DFT results

Calculations on Ta$_2$SiO$_7$ in #13 with r²SCAN+rVV10 yield an enthalpy of formation of -3.07 eV atom⁻¹.
With r²SCAN, we obtain for Cr2Ge in P-3m1 a V/N of 14.7 Å3/atom.
With r²SCAN+rVV10, we obtain for V$_3$PdSb$_3$ (vanadium palladium antimonide) in #14 (remark: the magnetic order is undecided) a total magnetic moment per atom of 0.00 Bohr magnetons per atom.
Calculations on K2MgH4 in I4/mmm with r²SCAN yield a H$_2$ release energy of 1.23 eV per molecule and a mass loss as H$_2$ in the first decomposition step of 3.78 %.
Calculations on Ni$_2$W$_2$O$_9$ (nickel tungsten oxide) in #36 with r²SCAN+U yield a total magnetic moment per atom of 0.00 Bohr magnetons per atom.
With r²SCAN, we obtain for Mn2GeSi in P21 a K$_0$ of 143 GPa.
With r²SCAN, we obtain for Sr$_2$AlIrS$_5$ (strontium aluminum iridium sulfide) in #156 a theoretical density of 4.57 g/cc, an energy above the convex hull of competing phases of 260 meV atom⁻¹ and a cohesive energy E$_c$ of 4.59 eV atom⁻¹.
With r²SCAN, we obtain for Ti$_2$TaC (titanium tantalum carbide) in #194 a theoretical density of 8.30 g/cc, an energy above the convex hull of competing phases of 116 meV atom⁻¹, a cohesive energy E$_c$ of 6.69 eV atom⁻¹ and a density of states at the Fermi energy of 0.90 per eV per atom.
With r²SCAN+rVV10, we obtain for LaGa$_2$P$_3$ (lanthanum gallium phosphide) in #7 an enthalpy of formation of -0.89 eV atom⁻¹.
Calculations on antimony arsenide in #198 (temperature: 300) with self-consistent phonons (a learned potential corrected by r²SCAN, on DFT's structure as the potential relaxed it when warm) yield a dynamical stabilization temperature (SCPH, r2SCAN-corrected potential) of 0.0 K and an anharmonicity score at 300 K for classical nuclei from SCPH with an r²SCAN-corrected ML potential of 0.20.
Calculations on the Ni-Au-Sn-Bi compound NiAuSn$_2$Bi$_4$ in #41 with r²SCAN+rVV10 yield a V/N of 25.9 Å3/atom.
With r²SCAN, we obtain for LiMgGeOsO$_6$ in #34 a calculated minimum direct band gap of 1.36 eV.
With r²SCAN, we obtain for Mo$_3$N$_4$ (molybdenum nitride) in #166 a K$_0$ of 362 GPa.
Calculations on Ni$_2$MoSe$_5$ (nickel molybdenum selenide) in #149 with r²SCAN+rVV10 (remark: the magnetic order is undecided) yield a total magnetic moment per atom of 0.06 Bohr magnetons per atom.
With r²SCAN, we obtain for K$_3$SrF$_5$ (potassium strontium fluoride) in #11 an enthalpy of formation of -3.33 eV atom⁻¹.
Calculations on SrTiC in P4/nmm with r²SCAN yield a theoretical density of 3.66 g/cc, an energy above the convex hull of competing phases of 424 meV atom⁻¹, a cohesive energy E$_c$ of 4.93 eV atom⁻¹ and a density of states at the Fermi energy of 0.47 per eV per atom.
With r²SCAN, we obtain for the (510) surface of Co7Ge3 in C2/m a specific surface energy of 1.40 J m⁻².
Calculations on YRh$_2$PdPt$_4$Al$_4$ in #139 with r²SCAN yield a V/N of 14.9 Å3/atom.
Calculations on YCoMnO$_5$ (yttrium cobalt manganese oxide) in #15 with r²SCAN+U yield an enthalpy of formation of -2.26 eV atom⁻¹.
Calculations on SrCaFe2As3P in Pm (double counting: fixed, bands: pbesol, kelvin: 600) with PBEsol+DMFT at 600 K with a fixed double counting, paramagnetic yield a band gap of the paramagnetic state from DMFT of 0.0 eV, a ratio of the DMFT effective mass to the band mass of 1.94, a γ$_{DMFT}$ per f.u. of 22.4 mJ/(mol K²), a DMFT long-time local moment along one axis in the paramagnetic state, maximum over sites of 0.95 Bohr magnetons and a largest DMFT instantaneous local moment m$_{inst}$ along the spin quantisation axis of 2.06 Bohr magnetons.
Calculations on TeO3 in Fddd with DD-r²SCANH with spin-orbit coupling yield a calculated energy band gap of 5.41 eV. As measured, TeO3 (VF3-type rhombohedral (phase I, beta-TeO3), R-3c) has a band gap of 3.25 eV (powder).
With r²SCAN+U, we obtain for Li$_5$Fe$_2$AlO$_8$ (lithium iron aluminum oxide) in #5 an enthalpy of formation of -2.15 eV atom⁻¹.
Calculations on In$_2$SbSe$_5$ in #6 with r²SCAN+rVV10 yield an enthalpy of formation of -0.49 eV atom⁻¹.
Calculations on InZrN (indium zirconium nitride) in #156 with r²SCAN yield an enthalpy of formation of -1.17 eV atom⁻¹.
Calculations on bismuth sulfoiodide in #156 with HSE yield a calculated energy band gap of 2.46 eV. Experimentally, BiSI (Pnma) has a band gap of 1.59 eV.
Calculations on HfMo$_4$C$_5$ (hafnium molybdenum carbide) in #166 with r²SCAN yield a V/N of 10.6 Å3/atom.
Calculations on the Zr-Ta-Fe compound Zr$_2$TaFe$_6$ in #164 with GGA-PBEsol yield a theoretical density of 9.62 g/cc, an energy above the convex hull of competing phases of 26 meV atom⁻¹ and a density of states at the Fermi energy of 1.05 per eV per atom.
With r²SCAN, we obtain for the Cr$_5$B$_2$As (001) surface in #140 a vacuum work function of 4.63 eV.
With r²SCAN, we obtain for Li$_2$C$_2$O$_4$·8H$_2$O in #2 a total magnetic moment per atom of 0.00 Bohr magnetons per atom.
With r²SCAN+U, we obtain for Ni$_2$Sc$_2$O$_5$ (nickel scandium oxide) in #55 (remark: the magnetic order is undecided) a largest site-resolved magnetic moment of 1.69 Bohr magnetons, a saturation magnetization of 0.25 T and an energy of the lowest non-ferromagnetic order relative to the ferromagnetic state of -3 meV per magnetic atom.
With a learned potential, at 300 K with vibrations, on a structure that the potential relaxed and DFT didn't, we obtain for beryllium aluminate in #62 a volume at 300 K from a machine-learned potential including vibrational effects of 8.14 Å3/atom. In the lab, it shows a volume of 8.14 Å³/atom (diffraction).
With AFQMC on cohesion (against r²SCAN), we obtain for ordered K$_{0.5}$Li$_{0.5}$O in #11 an AFQMC correction to the cohesive energy of 0.01 eV atom⁻¹.